Calculated properties

When nickel disilicide (space group Fm-3m, #225) (-3% uniaxial strain parallel to [001]) is calculated with revPBE, the volume is 13.7 Å³ per atom. When unstrained NiSi2 (Fm-3m) is measured, the volume is 13.17 Å³/atom (diffraction). When 2H-silver aluminate is calculated with PBE0@PBE, the calculated direct band gap is 4.947 eV. We ran PBE+D3(BJ) on HfF2I2 (space group Cmmm) (at 1 GPa) and found that its volume is 29.7 Å³ per atom. When Cl12HfWZr2 (space group R-3m, #166) is calculated with DFT (PBEsol), the ΔH_f is -1.47 eV per atom.